Computed values

With DFT (r2SCAN), we obtain for orthorhombic ordered Rb<sub>2</sub>Al<sub>1.5</sub>In<sub>0.5</sub>Ga in Imm2 a volume of 32 Å^3/atom.
With DFT (r2SCAN), we obtain for the (100) monoclinic Sn<sub>3</sub>TeSe<sub>3</sub> surface in P2<sub>1</sub>/m (thickness t = 8.8 Å) a mean nearest-neighbour distance of 2.757 Å, a slab thickness between the outermost nuclei of 6.752 Å and a minimum interatomic distance of 2.655 Å.
Calculations on tetragonal intermetallic Mg<sub>3</sub>TiRh<sub>4</sub> in P4/mmm with hybrid DFT (HSE06) yield a density of states N(E) averaged over approximately E<sub>F</sub> ± 0.4 eV of 0.311 states/eV per atom.
Calculations on anatase hafnium(IV) oxide with HSE06@PBE yield a computed minimum direct band gap of 6.558 eV. In the lab, HfO2 (phase not stated) shows a smallest direct gap of 5.9 eV.
With DFT (PBEsol), we obtain for the (001) surface of Co2Ge in P4/nmm (17.5 Å film) a magnetization M of 0.6 μ_B/atom.
With DFT (r2SCAN), we obtain for monoclinic ZnCd<sub>2</sub>S<sub>2</sub>Te in Cm an effective mass of electrons of 0.13 m₀.
With PET-OMAD-S (machine-learned potential), we obtain for tetragonal intermetallic Au<sub>8</sub>Sn in I4/mmm a ΔH<sub>f</sub> of 0.0 eV/atom.
With DFT (r2SCAN), we obtain for V substituting for Nb in NbCoAl in I4mm (1 in 9) a lattice parameter a of 2.889 Å, a unit-cell edge length c of 10.11 Å, an average of the 14 shortest interatomic distances from the doping site of 2.841 Å and a ΔV/V (per-atom volumes) of -1.012 %.
With PBEsol+U, we obtain for the (110) surface of Ag2Cu3F8 in C2/m (5.1 Å film) a largest single-site spin moment (m<sub>max</sub>) of 0.001 μ_B.
Calculations on a neutral Zn-on-Ge antisite in ZnSnGe2O7 in C2 (33-atom cell) with DD-r2SCANH yield a computed widest gap in the density of states around E<sub>F</sub> of 3.643 eV, a computed E<sub>gap</sub> (HOMO-LUMO) of 3.643 eV, a total spin magnetic moment of the cell of 2 μ_B and a largest single-site spin moment (m<sub>max</sub>) of 0.860 μ_B.
Calculations on substitutional Ga on the Si site (Ga<sub>Si</sub>) (next to 3 Si and 6 Y) in orthorhombic yttrium silicide Y<sub>3</sub>Si<sub>4</sub> in Cmcm (12.5% Ga doping) with HSE12 yield a density of states N(E) averaged over approximately E<sub>F</sub> ± 0.4 eV of 0.324 states/eV per atom.
With DD-PBE0, we obtain for monoclinic calcium gallium oxide CaGa<sub>4</sub>O<sub>7</sub> in C2/c a computed widest gap in the density of states around E<sub>F</sub> of 5.867 eV and a computed E<sub>gap</sub> (HOMO-LUMO) of 5.867 eV.
Calculations on orthorhombic potassium tin tribromide in Cmcm with hybrid DFT (HSE06) yield a computed widest gap in the density of states around E<sub>F</sub> of 2.776 eV and a computed E<sub>gap</sub> (HOMO-LUMO) of 2.776 eV.
Calculations on a nanosheet of trigonal PoSbBr in P3m1 (layer number N = 1) with TPSS (remark: doubtful) yield an E<sub>vac</sub> − E<sub>CBM</sub> of 5.1 eV.
Calculations on Ta8Nb in I4/mmm with DFT (PBEsol) yield a lowest ω<sub>opt</sub>(Γ) (< 0 if imaginary) of 80.32 cm-1.
With hybrid DFT (HSE06), we obtain for the (100) surface of InAl2As2Sb in I-4m2 (6.3 Å film) an E<sub>vac</sub> − E<sub>CBM</sub> of 4.7 eV.
With DFT (r2SCAN), we obtain for the (100) surface of IrIn3 in Pnma (11.2 Å film) a surface formation energy of 1.1 J m-2.
With BEEF-vdW, we obtain for the (110) tetragonal intermetallic Zr<sub>2</sub>AuAg surface in P4mm (thickness t = 7.4 Å) an E<sub>vac</sub> − E<sub>F</sub> of 4.3 eV.
Calculations on the (11-20) surface of Sc4RhInGa2 in R-3m (9.5 Å film) with DFT (PBEsol) yield an E<sub>vac</sub> − E<sub>F</sub> of 3.6 eV.
Calculations on the (100) tetragonal intermetallic Ir<sub>2</sub>CoZn surface in I-4m2 (thickness t = 5.5 Å) with DFT-LDA yield a density of states N(E) averaged over approximately E<sub>F</sub> ± 0.2 eV of 1.562 states/eV per atom, a spin polarization near the Fermi level of -31.20 % and a largest single-site spin moment (m<sub>max</sub>) of 1.454 μ_B.
With EV93, we obtain for FeAl in Pm-3m a density of states N(E) averaged over approximately E<sub>F</sub> ± 0.4 eV of 1.113 states/eV per atom, a spin polarization near the Fermi level of -69.81 % and a largest single-site spin moment (m<sub>max</sub>) of 0.780 μ_B. Experiment gives it an ordered moment of 0 μB (for Fe).
With hybrid DFT (HSE06), we obtain for the neutral Hg self-interstitial (Hg<sub>i</sub>) in trigonal ordered Hg<sub>0.5</sub>Zn<sub>0.5</sub>Se in P3m1 (48-atom supercell, elemental reference states) (remark: doubtful: it includes the strain energy of another functional's geometry) a formation enthalpy of 1.9 eV.
Calculations on tetragonal K<sub>2</sub>SBr<sub>5</sub>Cl in I4mm with PBEsol+D3(BJ) (remark: doubtful: the cell and its end members may not have kept one structure) yield an energy relative to the composition-weighted average of K<sub>2</sub>SCl<sub>6</sub> and K<sub>2</sub>SBr<sub>6</sub> in their Fm-3m forms of 4.409 meV/atom.
With MACE-MPA-0 (machine-learned potential), we obtain for the neutral Mg vacancy (V<sub>Mg</sub>) in rhombohedral ordered Mg<sub>0.25</sub>Cd<sub>0.25</sub>Zn<sub>0.5</sub>Te in R3m (32-atom supercell, elemental reference states) a formation enthalpy of 2.5 eV.
Calculations on substitutional Na on the Ti site (Na<sub>Ti</sub>) in B2 RuTi in Pm-3m (substituted fraction x = 1/16) with GAM (remark: doubtful: it includes the strain energy of another functional's geometry) yield a ΔE<sub>sub</sub> of 4.6 eV.
Calculations on monoclinic Bi<sub>3</sub>SbO<sub>2</sub>S<sub>4</sub> in Cm with DFT (PBEsol) yield a ΔH<sub>f</sub> of -0.7 eV/atom.
Calculations on the (100) monoclinic ordered Cd<sub>0.6</sub>Zn<sub>0.4</sub>S surface in C2 (thickness t = 17.9 Å) with hybrid DFT (HSE06) yield a computed minimum direct band gap of 2.031 eV.
With r2SCAN+SOC, we obtain for substitutional P on the Bi site (P<sub>Bi</sub>) in trigonal intermetallic Hf<sub>6</sub>VBi<sub>2</sub> in P31m (substituted fraction x = 1/6) (remark: doubtful: it includes the strain energy of another functional's geometry) a ΔE<sub>sub</sub> of -1.9 eV.
Calculations on monoclinic ordered In<sub>0.25</sub>Al<sub>0.5</sub>Ga<sub>0.25</sub>P<sub>0.75</sub>Sb<sub>0.25</sub> in Pm with BLYP (remark: doubtful: it includes the strain energy of another functional's geometry) yield an energy relative to the composition-weighted average of InGa<sub>3</sub>P<sub>3</sub>Sb and InAl<sub>3</sub>P<sub>3</sub>Sb in their Pm forms of 0.642 meV/atom.
Calculations on a neutral Co-on-Pd antisite defect (Co<sub>Pd</sub>) in monoclinic intermetallic CoPdNi<sub>2</sub> in Cm (36-atom supercell, elemental reference states) with r2SCAN+rVV10 (remark: doubtful: it includes the strain energy of another functional's geometry) yield a formation enthalpy of -0.1 eV.
With DFT (PBEsol), we obtain for substitutional Cd on the Ag site (Cd<sub>Ag</sub>) in tetragonal silver copper indium telluride AgCuIn<sub>2</sub>Te<sub>4</sub> in I-42m (substituted fraction x = 1/4) a ΔE<sub>sub</sub> of 0.0 eV.
Calculations on the (111) L12 SnPt<sub>3</sub> surface (thickness t = 9.3 Å) with PET-OMat-S (machine-learned potential) yield a surface formation energy of 1.1 J m-2.